First-principles data

Crystal & Symmetry & Case & Theory & Remark & Result & observed \\
\hline
ZnSnO$_{2}$ & P4/mmm, tetragonal & - & DFT-PBE & - & lowest optical phonon at the zone centre (negative if imaginary) -186.1 cm⁻¹ & - \\
CsSb$_{2}$Se$_{6}$ & Fd-3m, cubic & at 1.5 GPa & DFT-PBE & - & density of states within about 0.4 eV of the Fermi level 0.508 states/eV per atom & - \\
ordered Ba$_{0.5}$Sr$_{0.5}$TiO$_{3}$ & Amm2, orthorhombic & under biaxial strain of +2.4% in the (001) plane, other dimensions fixed & DFT-PBEsol & - & mean distance to the nearest neighbour 2.058 Å; shortest distance from O to its first shell of neighbours 1.865 Å; longest distance from O to its first shell of neighbours 2.139 Å & - \\
ZrTi2Mo2N5 & C2/m & -3% biaxial strain in the (001) plane & DFT-r2SCAN & - & density of states within about 0.2 eV of the Fermi level 0.420 states/eV per atom; energy relative to the unstrained cell 39.75 meV/atom; mean in-plane stress, positive in tension -21.29 GPa & - \\
AlGa$_{2}$ScO$_{6}$ & Cm, monoclinic & at 5 GPa & DFT (LDA) & doubtful & hole mass (harmonic mean over directions) 2.384 m_e & - \\
ordered BiBr$_{1.5}$I$_{1.5}$ & - & two-dimensional crystal, uniaxial strain of +2.4% in the sheet plane, transverse to the shortest primitive vector & DFT-r2SCAN & doubtful & ionization potential 7.1 eV & - \\
ordered Ge$_{0.2}$Si$_{0.8}$ & R-3m, rhombohedral & - & Tersoff (force field) & - & volume 21 Å³ per atom & - \\
Al$_{3}$ZnNi$_{4}$ & P4/mmm, tetragonal & - & PET-OMat-S (machine-learned potential) & - & volume 12 Å³ per atom & - \\
L10 PtFe & - & at 1.5 GPa & DFT-r2SCAN & - & density of states within about 0.2 eV of the Fermi level 0.608 states/eV per atom; mean Fermi velocity 5.407 10⁵ m/s; spin polarisation near the Fermi level -54.61 %; largest spin moment on one atom 3.273 μB & PtFe (P4/mmm): ordered moment = 2.8 μB (for Fe, by neutron diffraction, on a bulk sample) \\
Sc3AlN4 & I4/mmm & - & DFT-PBE & - & bulk modulus 205 GPa & - \\
ordered Hf$_{0.5}$Zr$_{0.25}$Ti$_{0.25}$Si & Pm, monoclinic & under +1.5% shear between [010] and [001] & DFT-PBEsol & - & calculated band gap 0.0 eV & - \\
AlYN$_{2}$ & R3m, rhombohedral & - & GW (G0W0 from PBEsol) & - & calculated band gap 2.6 eV & - \\
PtSSe & P3m1, trigonal & - & PBE+D3(BJ) & - & lattice constant a 3.679 Å; lattice constant c 18.81 Å; density 9.224 g/cm³; mean distance to the nearest neighbour 2.458 Å & - \\
CoMnSr$_{2}$O$_{6}$ & Fm-3m, cubic & - & DFT-PBEsol & - & net magnetic moment 0.6 μB per atom & - \\
TiN & - & uniaxial [001] strain of +1% & DFT-PBEsol & - & lowest optical phonon at the zone centre (negative if imaginary) 505.3 cm⁻¹ & - \\
AgLiCl2 & R-3m & -1% uniaxial strain along [0001] & PBE+D2 & - & calculated smallest direct gap 3.067 eV & - \\